Simulation summary

HSE06, corrected for spin-orbit coupling run on BiIO4 in Pca21 finished: theoretical least direct gap = 3.73 eV
DFT-HSE06 run on Li2CdGeS4 in Pmn21 finished: volume = 21 Å³/atom; vs experimental value: volume 21.10 Å³/atom (296 K, diffraction)
B3LYP run on α-FeLiO4P (remark: of the electrons alone, at long wavelengths) finished: refractive index = 1.71, birefringence = 0.0211; vs experimental value: refractive index 1.694 (triphylite, at 589 nm, least principal value), size of the birefringence 0.008 (triphylite)
r2SCAN+rVV10 run on Pb2O3 in P21/c finished: lattice constant a = 7.554 Å, lattice constant b = 5.647 Å, lattice constant c = 7.818 Å, cell angle β = 113.09 degrees
r2SCAN+rVV10 run on cesium copper chloride (Cs2CuCl4) in Pnma finished: bulk modulus = 17 GPa; vs experimental value: bulk modulus 15 GPa
optB88-vdW run on Magnéli phase O9V5 finished: net moment = 0.5 μB/atom
PBE+D3 run on double perovskite Ba2MgO6W finished: lattice constant a = 8.113 Å; vs experimental value: a = 8.112 Å (single crystal, 300 K, single-crystal X-ray diffraction)
BEEF-vdW run on Li2ZnSnSe4 in Pc finished: lattice constant a = 6.835 Å, lattice constant b = 7.172 Å, lattice constant c = 10.857 Å, cell angle β = 128.95 degrees; vs experimental value: a = 6.685, b = 7.03 Å (single crystal, 296 K, single-crystal X-ray diffraction, on the paper's own axes)
DFT-PBEsol run on antifluorite Be2C finished: energy of formation = -0.3 eV/atom; vs experimental value: formation enthalpy -28 kcal/mol, or -0.405 eV/atom (298 K)
HSE06+D3 run on hexagonal close-packed Y finished: isotropic shear modulus = 32.1 GPa, isotropic Young's modulus = 77.3 GPa, isotropic Poisson's ratio = 0.204, elastic constant C11 = 94.5 GPa, elastic constant C12 = 30.2 GPa, elastic constant C13 = 16.3 GPa; vs experimental value: shear modulus 25.5 GPa (α), Young's modulus 66.3 GPa (hcp, production-grade metal), Poisson's ratio 0.24 (polycrystal, 298 K), C11 77.9 GPa (295 K, measured values compiled by Hearmon), C12 28.5 GPa (single crystal, 300 K), C13 21 GPa
rev-vdW-DF2 run on GdVO4 in I41/amd finished: lattice constant a = 7.226 Å, lattice constant c = 6.353 Å; vs experimental value: a = 7.18, c = 6.3 Å (ZrSiO4 type)
RPBE run on D03 Fe3Si finished: volume = 11 Å³/atom; vs experimental value: volume 11.34 Å³/atom (diffraction)